DFT results

PtAu [P-6m2], (11-20) surface, 9.7 Å film / EAM (force field) / surface energy σ 1.6 J/m2
chalcopyrite silver gallium telluride / HSE06@PBE / theoretical band gap 1.1 eV [lab value: band gap 1.32 eV (chalcopyrite, 298 K, direct)]
trigonal Mg3I5Cl [P31m] / DFT-LDA (remark: doubtful: it includes the strain energy of another functional's geometry) / mixing energy relative to MgI2 and MgCl2 in the P-3m1 structure 18.33 meV per atom
GeBi2Se2Te2 [R-3m], (10-11) surface, 10.7 Å film / DFT (PBEsol) (remark: doubtful) / density of states within about 0.2 eV of the Fermi energy 0.141 states/eV per atom
B4 zinc oxide / DFT (PBE) / volume per atom 12 A^3/atom [lab value: volume 11.90 Å³/atom (293 K, diffraction)]
rhombohedral ordered In0.2Ga0.4Al0.4Sb [R3m] / DFT (PBE) / a 4.458 Å / lattice parameter c 54.59 Å
monoclinic ordered Mg0.2Zn0.8S0.2Se0.8 [Cm], As_Se (site 3 of 4), 1-in-12 replacement / DFT (PBE) / a 6.982 Å / b-axis length 4.036 Å / lattice parameter c 16.88 Å / ⟨d⟩ from the doped site to its 4 NNs 2.521 Å / change in cell volume per atom 0.129 %
(110) orthorhombic ordered Zr0.5Ti0.5Si2 surface [F222], 6.4-Å-thick slab / DFT (PBE) / surface energy σ 2.0 J/m2
CsNaF2 [R-3m], (11-20) surface, 9.5 Å film / DFT (PBE) / average nearest-neighbour interatomic distance 2.426 Å / extent of the slab's atomic coordinates along the surface normal 8.888 Å / minimum atomic pair distance r_min 2.207 Å
(11-20) NiAs-type nickel bismuthide surface [P6_3/mmc], 4.1-Å-thick slab / r2SCAN meta-GGA / work function Φ 4.0 eV
hafnium disulfide (HfS2), two-dimensional (2D) nanosheet / HSE03 / theoretical band gap 1.9 eV
trigonal Y3LuAl2O9 [P31m] / DFT (PBEsol) / orientationally averaged effective hole mass (harmonic average) 1.536 m_e
hexagonal ordered InSe0.5S0.5 [P6_3mc], two-dimensional (2D) nanosheet, 3L / PET-OMat-S+D3(BJ) (machine-learned potential) / energy of cleavage 0.3 J/m2
monoclinic Hf2ZrS6 [C2/m], two-dimensional (2D) nanosheet, 1-layer slab / PBE+D3(BJ) / electron affinity χ 5.2 eV
BiSbS3 [R3m], sheet, 3 layers / HSE06 hybrid DFT (remark: doubtful) / electron affinity χ 5.0 eV
(10-10) rhombohedral PbCdS2 surface [R-3m], 4.6-Å-thick slab / DFT (PBEsol) / surface energy σ 0.4 J/m2